Formula  Space group  System  Method  Atomic volume [Å3/atom]  expt.
γ-molybdenum monocarbide  P-6m2  P = 15 GPa  PBEsol  9.8  -
rocksalt zinc monosulfide  Fm-3m  -  PBE  16.5  ZnS (10-layer polytype, P63mc): volume 19.76 Å³/atom (diffraction)